Computed values

BiCdSSe (space group R3m) by mBEEF => atomic volume 25.2 Å3/atom
Co2ScSn (space group Pm-3m) by GGA-PBEsol => atomic volume 14.6 Å3/atom [measured: Co2ScSn (Fm-3m): volume 14.81 Å³/atom (diffraction)]
CoPdSe3 (space group R3c) by PET-OMAD-S (machine-learned potential) => atomic volume 17.8 Å3/atom
Cl2HgPb2S2 (space group C2/m) by GGA-PBEsol => atomic volume 28.5 Å3/atom
NiCuSn (space group Imma), at 4.5 GPa by HSE => atomic volume 14.1 Å3/atom
PdRh2 (space group P-3m1) by PET-OMat-S (machine-learned potential) => atomic volume 14.4 Å3/atom
BC2Mo2Sc2 (space group P1) by HSE03 => atomic volume 13.3 Å3/atom
hexagonal CdSe, uniaxial strain ε = -2.4% along [1-100] by HSE => atomic volume 28.8 Å3/atom [measured: unstrained CdSe (P63mc): volume 28.05 Å³/atom (diffraction)]
Al2Pd (space group Fm-3m) by HSEsol => atomic volume 16.8 Å3/atom
CSi (space group P63/mmc) by GFN1-xTB (tight binding) => atomic volume 15.5 Å3/atom [measured: CSi (R3m): volume 10.36 Å³/atom (diffraction)]
Al4In2PSb5 (space group Cm) by r²SCAN => atomic volume 29.7 Å3/atom
SeTe2 (space group R3m), biaxially strained by +1.2% in the (0001) plane by PET-OMat-S+D3(BJ) (machine-learned potential) => atomic volume 29.9 Å3/atom
ZnSnSb2 (space group I-42d), +1.5% uniaxial strain along [100] by vdW-DF-C09 => atomic volume 32.1 Å3/atom
F3GaNb (space group Pm-3m) by PET-MAD-S 1.6 (machine-learned potential) => atomic volume 15.4 Å3/atom
In3O2Y6 (space group I4/mmm) by rMS-RPBEl => atomic volume 24.9 Å3/atom
Cr2InMo3V6 (space group Immm), at p = 12 GPa by HSE => atomic volume 13.2 Å3/atom
LiNaO2Zn (space group P3m1), uniaxial strain ε = -1.2% along [0001] by vdW-DF => atomic volume 11.5 Å3/atom
C26H10F4S4 (space group P21/c), at 2 GPa by rVV10 => atomic volume 10.2 Å3/atom [measured: C26H10F4S4 (P21/c) at ambient pressure: volume 11.46 Å³/atom (113 K, diffraction)]
C2H9N4Te4P (space group Cc) by r2SCAN+D3(BJ) => atomic volume 16.6 Å3/atom
As3Ga2In3P2 (space group Cm) by GGA-PBEsol => atomic volume 24.7 Å3/atom
Ge2HfNi (space group Pmn21), biaxially strained by -3% in the (100) plane by GGA-PBEsol => atomic volume 15.1 Å3/atom
ClO3RbU (space group P21/m) by PBEsol+SOC => atomic volume 20.7 Å3/atom [measured: volume 20.88 Å³/atom (296 K, diffraction)]
AsLuOV (space group Pmma) by r2SCAN+D3(BJ) => atomic volume 17.6 Å3/atom
Fe2InTi (space group P4/mmm), magnetic moments in a 90° spiral by r²SCAN (remark: doubtful) => atomic volume 15.2 Å3/atom
FeCoNi6 (space group Pmm2) by MEAM (force field) => atomic volume 11.1 Å3/atom
ZrPtSe2Te2 (space group P-3m1) by r2SCAN+rVV10 => atomic volume 25.4 Å3/atom
BiCa2CoO6 (space group C2/m) by r²SCAN => atomic volume 11.9 Å3/atom
PtAg3Au3In5 (space group P3m1) by HSEsol => atomic volume 21.0 Å3/atom
BeSeTeZn (space group Pmm2), biaxially strained by -1% in the (010) plane by r2SCAN+D3(BJ) => atomic volume 21.8 Å3/atom
AlIn6Sb7 (space group R3m), uniaxial strain ε = -1% along [0001] by PBEsol+D3 => atomic volume 33.5 Å3/atom
Cd4SnTe5 (space group R-3m) by LDA => atomic volume 27.3 Å3/atom
CFe2LaSi2Y (space group Cm), uniaxial strain ε = +2.4% along [010] by HSE => atomic volume 16.3 Å3/atom